VFe2Ga (Fm-3m): calculated and measured properties

Lattice constant a
- calculated, PBEsol: 5.645 Å
- calculated, r2SCAN: 5.663 Å
- experiment: 5.77 Å